Calculated properties

Cu$_{2}$In$_{3}$ (space group P$\bar{3}$m1) (on the lattice of Pd2In3) was studied in r²SCAN+SOC, where its calculated band-gap energy equals 0.00 eV. SrMnSn (space group P4/nmm) was studied in HISS, where its calculated band-gap energy equals 0.21 eV. Within rVV10, nickel disilicide (space group Cmce) is found to have a calculated band-gap energy of 0.00 eV. PtAlPb (space group F$\bar{4}$3m) was studied in OFR2, where its calculated band-gap energy equals 0.00 eV. Within HSE06, Zr$_{3}$NiAuCuAl$_{3}$ (space group P$\bar{6}$) is found to have a calculated band-gap energy of 0.00 eV. Experiment gives MoSe2 (3-layer polytype, R3m) an optical gap of 1.51 eV (nanostructure, 2 layers, photoluminescence). 3R-molybdenum diselenide was studied in HSE06+D3(BJ), where its calculated band-gap energy equals 1.39 eV. Within PBEsol, CdZnS$_{2}$ (space group R3m) (-0.8% uniaxial strain along [0001]) is found to have a calculated band-gap energy of 1.28 eV. Mg$_{6}$ZnGa (space group Pm$\bar{3}$) was studied in r²SCAN, where its calculated band-gap energy equals 0.00 eV. Ga$_{3}$AlP$_{2}$Sb$_{2}$ (space group P3m1) (on the lattice of Ga3AlP2As2) was studied in HSE06, where its calculated band-gap energy equals 0.48 eV. Zr$_{3}$Ta$_{6}$BC$_{2}$ (space group C2/m) was studied in HSE12s, where its calculated band-gap energy equals 0.00 eV. Within LAK, MoMnAl (space group I4mm) is found to have a calculated band-gap energy of 0.00 eV. Within GW (G₀W₀@r²SCAN), Cd$_{6}$HfO$_{8}$ (space group Fm$\bar{3}$m) is found to have a calculated band-gap energy of 1.29 eV. Experimentally, unstrained ZnTiO3 (R-3) has a band gap of 3.1 eV. Within HSE06, ecandrewsite (zinc metatitanate) (+2.25% uniaxial strain along [0001]) is found to have a calculated band-gap energy of 4.75 eV. Ta$_{2}$WNb (space group F$\bar{4}$3m) (on the lattice of Ta2WMo) was studied in HSEsol, where its calculated band-gap energy equals 0.00 eV. In experiments on unstrained ZnP2 (β, monoclinic), the band gap is 1.6 eV (single crystal, exciton series limit, exciton absorption series). zinc diphosphide (space group I4$_{1}$22) (on the lattice of CdP2) was studied in optB88-vdW, where its calculated band-gap energy equals 0.32 eV. Within HSE06, Zr4InSiC2 (space group P-6m2) is found to have a calculated band-gap energy of 0.00 eV. TaRhCo (space group P6$_{3}$/mmc) (+1.5% biaxial strain in the (0001) plane) was studied in WC, where its calculated band-gap energy equals 0.00 eV. Within HSE06, MgYZn$_{2}$Ga (space group I$\bar{4}$m2) (on the lattice of MgYZn2Pb) is found to have a calculated band-gap energy of 0.00 eV. Ba$_{4}$MgSe$_{5}$ (space group R$\bar{3}$m) was studied in PBEsol, where its calculated band-gap energy equals 1.68 eV. Within HISS, Li$_{2}$CdSiSeSTe$_{2}$ (space group Cm) is found to have a calculated band-gap energy of 2.04 eV. Sn2Si (space group P-3m1) was studied in sX-LDA, where its calculated band-gap energy equals 0.00 eV. Within HSE06, La3Fe6Si2Ge (space group C2/m) is found to have a calculated band-gap energy of 0.00 eV. RbNa3Te2 (space group P-3m1) (on the lattice of RbAg3Te2) was studied in r²SCAN, where its calculated band-gap energy equals 1.47 eV. Within PBEsol+U+SOC, Ga$_{3}$SeP$_{2}$ (space group Immm) is found to have a calculated band-gap energy of 0.00 eV.